Computed values

InB₅As₆ in Amm2 by r2SCAN => D(E) averaged from about 0.4 eV below to about 0.4 eV above E_F 0.081 states/eV per atom
NbWMo₂Se₈ in P6̄m2, uniaxial [11̄00] strain of -1.5% by r²SCAN+rVV10 => D(E) averaged from about 0.4 eV below to about 0.4 eV above E_F 0.228 states/eV per atom
tantala (Ta₂O₅) in Pmm2, (001) in-plane biaxial strain of +1.6%, no out-of-plane cell relaxation by LDA => electron band mass 0.55 m_e
ScAlNb₂O₈ in C222, (010) biaxial strain, ε = +2.4% by r2SCAN => strain energy per atom 13.69 meV per atom, mean in-plane stress σ_∥ (positive = tensile) 7.585 GPa
Sn₂ZnSeTe₂ in P3m1 by PET-OMat-S (machine-learned potential) (remark: without LO-TO splitting) => maximum zone-center phonon frequency (no LO-TO splitting) 155 cm⁻¹
Ca₂HfNbO₆ in P4/mmm, lattice fixed to that of Sr₂HfNbO₆ by LAK => D(E) averaged from about 0.2 eV below to about 0.2 eV above E_F 0.251 states/eV per atom
WNi₂Al in Fm3̄m by MACE-MPA-0 (machine-learned potential) => G_Hill 33.85 GPa, Young's modulus E in the Hill approximation 96.07 GPa, C11 205.6 GPa, C12 194.6 GPa, C44 88.28 GPa, Poisson's ratio (Hill) 0.419
Pb₂ZrSnO₆ in P4mm by mBJ => electron band mass 0.40 m_e
SrLaFeTiO₆ in F4̄3m, lattice fixed to that of BaLaFeTiO₆ by SCAN => highest spin moment of any atom 4.117 μ_B
MnCoNi₆ in C2/m by MACE-MPA-0 (machine-learned potential) => ΔH_f 0.0 eV per atom
Ca₅ZnO₆ in P6̄m2, (0001) in-plane biaxial strain of +3%, no out-of-plane cell relaxation by PBE => electron band mass 0.48 m_e
β-silicon nitride, uniaxial [0001] strain of -0.5% by PBEsol => mean atomic volume 11 Å3/atom; vs measured: unstrained Si3N4 (P63/m): volume 10.39 Å³/atom (150 K, diffraction)
FeRe₂CSn in P4/mmm by PBE (remark: not the ground state; doubtful) => magnetic moment 0.3 Bohr magnetons per atom
cesium monoantimonide (CsSb) in F4̄3m by r2SCAN => D(E) averaged from about 0.2 eV below to about 0.2 eV above E_F 5.350 states/eV per atom, average v_F 0.625 10⁵ m/s, energy difference ΔE with respect to the P212121 phase 1282 meV per atom
Li₂MgPb in Fm3̄m by PBEsol => density 5.334 g/cc, ⟨d_NN⟩ 2.916 Å, cell length a 6.735 Å, mean distance between the magnesium site and the 8 closest atoms 2.916 Å; vs measured: a = 6.781 Å (Cu2MnAl type)
ScNbH₂ in Pmmm, uniaxial [100] strain of +1.6% by MACE-MPA-0 (machine-learned potential) => mean atomic volume 12 Å3/atom
manganese(II) titanate (MnTiO₃) in R3c, under 8 GPa by BLYP (remark: doubtful) => electron band mass 2.10 m_e
SrMn4O8 in R-3m by PBEsol => mean atomic volume 12 Å3/atom
TiNbGeSi₃ in C222 by PBEsol => calculated bandgap 0.0 eV
Sr4RhNbO8 in C2/m by PBEsol => density 5.749 g/cc, ⟨d_NN⟩ 2.111 Å, cell length a 13.10 Å, cell parameter along the b axis 3.989 Å, unit cell dimension c 7.812 Å, conventional unit cell angle β 107.4 deg
MgH2SO5 in C2/c by PBEsol (remark: without LO-TO splitting) => maximum zone-center phonon frequency (no LO-TO splitting) 3076 cm⁻¹; vs measured: highest zone-centre phonon 3388 cm⁻¹ (powder, 295 K, Raman)
CdZn₄SSe₄ in R3m by r2SCAN => hole eff. mass (directional harmonic avg.) 0.401 m_e
Mn2ReCSn in P4/mmm by MACE-MPA-0 (machine-learned potential) => compression modulus 133 GPa
BaSrNb2O6 in P4/mmm by PBE (remark: doubtful) => D(E) averaged from about 0.2 eV below to about 0.2 eV above E_F 0.246 states/eV per atom